According to PBE+U, EuIr2P2 (P3221) has a lattice parameter a of 6.747 Å and a lattice parameter c of 7.127 Å. As measured, EuIr2P2 (P3221) has a = 6.671, c = 7.055 Å.
According to PBE, ordered Ge2.5Si0.5N4 (Pm, monoclinic) (+2% uniaxial strain along [001]) (remark: doubtful) has a directionally averaged hole effective mass (harmonic mean) of 5.234 m_0.
At the PBEsol level, nitratine (NaNO3) (R-3c, rhombohedral) (-1.2% biaxial strain in the (0001) plane) shows a ΔE vs. the undeformed cell of 0.944 meV/atom and a ⟨σ∥⟩ (tension positive) of -0.787 GPa.
At the r2SCAN level, Ge4S2SeTe (Pm, monoclinic) shows a directionally averaged hole effective mass (harmonic mean) of 0.279 m_0.
At the GFN1-xTB (tight binding) level, GeSi2N4 (Pm) (+1.5% biaxial strain in the (100) plane) shows an electron effective mass m* of 0.80 m_0.
At the SevenNet-0 (machine-learned potential) level, Ba2TiVO6 (P4/mmm) (+3% uniaxial strain along [001]) shows a ΔE vs. the undeformed cell of 2.044 meV/atom and a stress along the uniaxial loading direction (positive for tension) of 1.096 GPa.
According to GW (G0W0@LDA), KMgAs (P4/nmm) has a calculated bandgap energy of 1.67 eV.
According to r2SCAN, MoB2 (P6_3/mmc, hexagonal) (+1.5% uniaxial strain along [1-100]) has an electronic density of states near the Fermi level (within about 0.4 eV) of 0.271 states/eV per atom, a ΔE vs. the undeformed cell of 3.375 meV/atom and a stress along the uniaxial loading direction (positive for tension) of 7.843 GPa.
According to PBEsol, InSc2YN4 (I-4m2, tetragonal) has a C13 of 113.9 GPa, a C33 of 344.1 GPa and a C44 of 134.9 GPa.
At the HSEsol level, AlScY2O6 (P-6m2, hexagonal) (-0.5% biaxial strain in the (0001) plane) shows a calculated lowest direct band-gap energy E_dir of 4.815 eV.
According to LDA, Ba2YNbO6 (Fm-3m) (+1% biaxial strain in the (111) plane) has a calculated bandgap energy of 2.91 eV. In experiments on unstrained Ba2YNbO6 (Fm-3m), the band gap is 3.8 eV (powder, diffuse reflectance).
At the PBEsol level, Cd3S2Se (P2/m, monoclinic) (-1.6% biaxial strain in the (001) plane) shows an atomic volume of 20.3 Å³ per atom.
At the PBE level, W5Hf2N7 (C2/m, monoclinic) shows an atomic volume of 11.8 Å³ per atom.
At the PBEsol level, InHF2 (P4/mmm, tetragonal) shows a crystal density of 3.905 g/cm³, an average nearest-neighbor distance of 1.974 Å, a lattice parameter a of 4.218 Å, a lattice parameter c of 3.677 Å and an average nearest-neighbor distance at the 6-coordinate In site of 2.019 Å.
According to LAK, HfMoCN (P-6) (at 4 GPa) has a calculated bandgap energy of 0.00 eV.
According to LDA, In2Al2N3P (Pmm2) (+3% uniaxial strain along [100], other dimensions held) has an average nearest-neighbor distance of 2.058 Å, a shortest N nearest-neighbour distance of 1.955 Å and a d_max from N to its first coordination shell of 2.183 Å.
According to HSE06, TiAl2BaO6 (P4/mmm, tetragonal) has a calculated lowest direct band-gap energy E_dir of 1.727 eV.
At the LAK level, Ni4ZrCe (F-43m, cubic) (+1% uniaxial strain along [111]) shows an electronic density of states near the Fermi level (within about 0.2 eV) of 1.307 states/eV per atom.
At the LDA level, VTaO5 (P2_1/m, monoclinic) (remark: doubtful) shows an electron effective mass m* of 2.89 m_0.
According to SevenNet-l3i5 (machine-learned potential), Al2GaLuO6 (R3, rhombohedral) has an arithmetic mean of the Voigt and Reuss shear moduli of 86.38 GPa, a Young's modulus E in the Hill approximation of 224.0 GPa, a C11 of 339.4 GPa, a C12 of 153.2 GPa, a C13 of 99.74 GPa and a C33 of 285.4 GPa.
According to r2SCAN, Sr5CoSn3O12 (Cm) has a magnetic moment of 0.14 μ_B/atom.
According to HSE06@PBE, a 2D form of InBiSeTe2 has a calculated lowest direct band-gap energy E_dir of 1.443 eV.
According to HSE06@PBE, GeSiAs2Cl2 (C2) has a calculated bandgap energy of 1.52 eV.
At the PBEsol level, ordered Ta0.5Nb0.5C (P4/mmm, tetragonal) shows an elastic Debye temperature θD of 665.0 K.
At the PBE level, SnHfSr2O6 (C2/m, monoclinic) (at 3 GPa) shows an electron effective mass m* of 0.39 m_0.
According to LDA, FeBN2 (P-6m2, hexagonal) (remark: doubtful: it relaxed to a cell whose proportions differ from the given one's by over 8%) has a Fermi-level density of states of 0.406 states/eV per atom and a Fermi velocity averaged over the Fermi surface of 3.300 10⁵ m/s.
At the r2SCAN level, antifluorite PbMg2 (at 4 GPa) shows a lattice parameter a of 6.643 Å, a crystal density of 5.796 g/cm³, an average nearest-neighbor distance of 2.876 Å, a shortest Pb nearest-neighbour distance of 2.876 Å, a d_max from Pb to its first coordination shell of 2.876 Å and a volumetric strain of -7.614 %. In the lab, PbMg2 (antifluorite, Fm-3m) at ambient pressure shows a = 6.799 Å and a density of 5.1 g/cm³.
At the PBEsol level, ZnPtCd2 (P4/mmm, tetragonal) (-3.6% biaxial strain in the (001) plane) shows an εzz (z normal to the (001) plane) of 4.733 %.
According to PBE, AlNbTiC (P-3m1, trigonal) (+1.5% biaxial strain in the (0001) plane) has an electronic density of states near the Fermi level (within about 0.2 eV) of 0.329 states/eV per atom, a ΔE vs. the undeformed cell of 6.644 meV/atom and a ⟨σ∥⟩ (tension positive) of 4.897 GPa.
According to PBEsol, MgMn6Sn6 (P6/mmm) (spins alternating (10-11) planes) has an electronic density of states near the Fermi level (within about 0.4 eV) of 0.792 states/eV per atom, a maximum atom-resolved spin moment of 2.750 μ_B and an energy relative to the FM-initialized state of 91.14 meV per Mn atom. Measurements on MgMn6Sn6 (P6/mmm) find an ordered moment of 2.32 μB (powder, for Mn, 2 K, neutron diffraction).
According to PET-OMat-S (machine-learned potential), ZnGeN2 (P3m1, trigonal) (remark: without LO-TO splitting) has a highest phonon wavenumber at q = 0 (without LO–TO splitting) of 736 cm⁻¹. Measurements on ZnGeN2 (Pna21) find a highest zone-centre phonon of 785.9 cm⁻¹ (single crystal, polarized micro-Raman).
According to LDA, Co2SiO4 (Fd-3m, cubic) (at 12 GPa) has an electronic density of states near the Fermi level (within about 0.4 eV) of 0.541 states/eV per atom, a spin polarization near the Fermi level of -97.61 % and a maximum atom-resolved spin moment of 2.503 μ_B. Measurements on Co2SiO4 (olivine, Pnma) at ambient pressure find an ordered moment of 3.86 μB (single crystal, for Co, 2.5 K, Co1 site (0,0,0), total moment, single-crystal neutron diffraction).